Simulation summary

When Hf2TiS5Se [P3m1] (on the lattice of Hf2SnS5Se) is calculated with N12-SX, the calculated smallest direct gap is 0.899 eV and the median energy of the optical transitions is 4.247 eV.
We ran r²SCAN on SnPb5Se5Te [P3m1] and found that its calculated smallest direct gap is 0.546 eV.
We ran r²SCAN on S [P3_221] (+4.5% biaxial strain in the (11-20) plane, other dimensions held) and found that its calculated smallest direct gap is 2.201 eV.
We ran SCAN+rVV10 on CaIn2O4 [R-3m] and found that its calculated smallest direct gap is 1.078 eV. When CaIn2O4 (Pnma) is measured, the band gap is 3.2 eV (powder, approximate, RuO2-loaded photocatalyst).
When In2Al2PSb3 [P-4m2] is calculated with N12, the calculated smallest direct gap is 0.511 eV.
We ran HSE06+D3 on C4O2Se4 [P21/c] and found that its calculated smallest direct gap is 3.523 eV.
We ran PBEsol0 on Cu2CdSiS4 [Pmn21] (+1.5% biaxial strain in the (010) plane) and found that its calculated smallest direct gap is 2.866 eV. Experiment gives unstrained Cu2CdSiS4 (orthorhombic, Pmn21) a band gap of 2.45 eV.
We ran HSE06 on 3R-AgInO2 (-3% biaxial strain in the (11-20) plane, other dimensions held) and found that its calculated smallest direct gap is 2.902 eV, its energy relative to the unstrained cell is 30.96 meV/atom and its mean in-plane stress, positive in tension is -11.71 GPa. In experiments on unstrained AgInO2 (3-layer polytype, R-3m), the smallest direct gap is 3.0 eV (powder, diffuse reflectance).
When MgCu2SnS4 [P-42m] is calculated with SOGGA (remark: doubtful: the gap is so narrow that the bands may be crossed or inverted), the calculated smallest direct gap is 0.174 eV. Experiment gives MgCu2SnS4 (I-42m) a band gap of 1.6 eV.
When C6H12N2S4Sn [C2/c] is calculated with HSE06, the calculated smallest direct gap is 3.837 eV and the hole mass (harmonic mean over directions) is 2.165 m_e.
We ran TPSSh on VF4 [P2_1/c] (spins alternating (001) planes) and found that its calculated smallest direct gap is 2.763 eV and its largest spin moment on one atom is 0.959 μB.
When Sn2As2Te5 [P-3m1] (-1.5% biaxial strain in the (0001) plane) is calculated with r²SCANh (remark: doubtful), the calculated smallest direct gap is 0.476 eV.
We ran HSE06 on MoTe2 [P-6m2] and found that its calculated smallest direct gap is 1.455 eV. Experimentally, MoTe2 (P63/mmc) has a smallest direct gap of 1.06 eV (spectroscopic ellipsometry).
We ran HSE06 on Ca2LaAuSe4 [Cmmm] and found that its calculated smallest direct gap is 2.328 eV.
We ran GLLB-SC on CsO2Cl [Cmcm] (-3% biaxial strain in the (100) plane) and found that its calculated smallest direct gap is 5.133 eV.
We ran OFR2 on C4H8N2O4 [C2/m] (+3.6% shear strain between [100] and [010]) and found that its calculated smallest direct gap is 3.042 eV.